{"formula": "CoIr", "sg": "R-3m", "case": "+0.5% biaxial strain in the (0001) plane", "xc": "DFT (PBEsol)", "average DOS within approximately ±0.4 eV of the Fermi level [states/eV per atom]": 1.298, "maximum spin magnetic moment on a single atom [μ_B]": 1.467, "ΔE vs. the undeformed cell [meV atom⁻¹]": 1.329, "mean in-plane stress σ∥ (positive = tensile) [GPa]": 3.451}
{"formula": "BaIn2PSb", "sg": "P6_3mc", "xc": "LAK", "calculated band gap [eV]": 0.5}
{"formula": "N2NbTa", "sg": "P3m1", "xc": "MACE-MPA-0 (machine-learned potential)", "remark": "without LO-TO splitting", "highest-frequency Γ mode without LO–TO splitting [cm^-1]": 480}
{"formula": "InSbSe3", "sg": "R3m", "case": "+1.5% biaxial strain in the (0001) plane", "xc": "PBEsol+D3", "average volume per atom [Å³/atom]": 25}
{"formula": "HfTiS4", "sg": "P-3m1", "case": "+2.4% uniaxial strain along [0001]", "xc": "optB88-vdW", "lowest q = 0 optical phonon frequency ν_opt (minus sign if imaginary) [cm^-1]": -74.27}
{"formula": "Cd3MgZn2O6", "sg": "P31m", "case": "+1% uniaxial strain along [11-20], other dimensions held", "xc": "r2SCAN meta-GGA", "ΔE vs. the undeformed cell [meV atom⁻¹]": 0.636, "uniaxial stress σ (positive in tension) [GPa]": 1.449}
{"formula": "TiAl3-type Ga3Ta", "xc": "PET-OMAD-S (machine-learned potential)", "average volume per atom [Å³/atom]": 15, "experiment": "volume = 16.05 Å³/atom (diffraction)"}
{"formula": "HfZrO4", "sg": "Pc", "xc": "HSE06@PBE", "calculated band gap [eV]": 5.8}